Simulation summary

compound  symmetry  method  remark  volume [Å³/atom]  experiment
Ni₂MnIn  P4₂/mmc  SevenNet-0 (machine-learned potential)  -  14.1  Ni2MnIn (Fm-3m): volume = 14.01 Å³/atom (diffraction)
LiMg  P-6m2  r2SCAN  -  21.5  -
B2 AuZn  Pm-3m  PBE  -  16.1  volume = 15.48 Å³/atom (diffraction)
TiNiSi  F-43m  PBEsol  -  14.0  TiNiSi (Pnma): volume = 13.19 Å³/atom (diffraction)
In3NP2  P3m1  PET-MAD-S 1.6 (machine-learned potential)  -  22.1  -
rocksalt tantalum carbide  Fm-3m  PBE  -  11.2  volume = 11.04 Å³/atom (diffraction)
CdTe (cadmium telluride)  P6₄22  PBEsol  doubtful  30.4  CdTe (F-43m): volume = 34.01 Å³/atom (diffraction)
ordered Ta₀.₅Nb₀.₅N  P3m1  PET-OMat-S (machine-learned potential)  -  13.4  -